formula	space group	case	experiment	method	remark	formation enthalpy [eV per atom]
Li2Mo2O5(SeO3)2	No. 31	-	-	r2SCAN0	-	-1.7
D024 HfPd3	No. 194	-	formation enthalpy = -354 kJ/mol (powder, direct synthesis calorimetry)	SCAN	-	-0.9
gamma′-Ni3Al	No. 221	-	formation enthalpy = -160 kJ/mol (give or take 0.017, at room temperature, by solution calorimetry)	r2SCANh	-	-0.4
Tl2S	R3	-	Tl2S (anti-CdI2 type): formation enthalpy = -97 kJ/mol	PBE0	-	-0.4
Cd4P2I3	No. 61	-	-	HSE06, corrected for spin-orbit coupling	-	-0.4
stibiocolumbite (NbSbO4)	-	-	-	r2SCAN+rVV10, corrected for spin-orbit coupling	-	-2.3
TlBiTe2	No. 166	-	-	revPBE	-	-0.3
Li2In2SiS6	No. 9	-	-	B3LYP	-	-1.0
rhombohedral AgTaO3	No. 161	-	-	rVV10	-	-2.2
huntite-type YAl3(BO3)4	-	-	-	optB86b-vdW	-	-3.0
A15 Nb3Ge	-	-	-	revPBE	-	-0.3
CuFeSe2	No. 111	-	-	LAK	-	-0.4
α-KLuW2O8	-	-	-	r2SCAN+rVV10, corrected for spin-orbit coupling	-	-2.8
h-YMnO3	No. 185	-	-	SCAN	-	-3.1
NaSmP2S6	No. 14	-	-	revTPSS	-	-1.0
CsCl-type YMg	-	-	formation enthalpy = -25.2 kJ/mol (powder)	HSE06+D3	-	-0.1
Na2In2SiS6	Cc	-	-	r2SCAN+rVV10	-	-1.0
BaV6O11	No. 194	-	-	BLYP	-	-2.6
PtSe2	P-3m1	-	-	r2SCAN, corrected for spin-orbit coupling	-	-0.5
orthoferrite TbFeO3	-	-	formation enthalpy = -1384 kJ/mol (compiled experimental thermochemistry)	DFT-LDA	-	-2.7
B2 TiFe	-	-	formation enthalpy = -45 kJ/mol (at 298 K, by solution calorimetry)	MACE-MPA-0 (a learned potential that was trained on PBE), at its own relaxed structure and not DFT's	-	-0.4
Ta5Ge3	No. 140	-	-	AM05	-	-0.4
Sr2PbO4-type Cd2SnO4	-	-	-	optB88-vdW	-	-1.5
ErPt2	Fd-3m	-	formation enthalpy = -323.3 kJ/mol (powder, direct synthesis calorimetry)	optB88-vdW	-	-1.1
Cr2AlC MAX phase	No. 194	-	-	r2SCANh	-	0.0
antifluorite Mg2Si	-	-	formation enthalpy = -63.59 kJ/mol (cubic)	BEEF-vdW, with its ensemble's spread	-	-0.1
A-type Pr2O3	-	-	formation enthalpy = -432.5 kcal/mol (hexagonal, 298 K)	PBE0	-	-3.4
BiPS4	Ibca	-	-	DFT (r2SCAN)	-	-0.4
thortveitite-type Mn2P2O7	-	-	-	hybrid DFT (HSE06)	-	-2.3
NaCl-type TmTe	-	4f electrons in the valence	-	r2SCAN+U	-	-1.9
orthorhombic SiP	Cmc21	-	formation enthalpy = -61.9 kJ/mol, or -0.321 eV/atom (298 K)	revPBE	it relaxed far from the starting structure	-0.2
fluorite UO2	-	-	formation enthalpy = -270 kcal/mol, or -3.9 eV/atom (fluorite)	DFT (PBEsol)	-	-3.3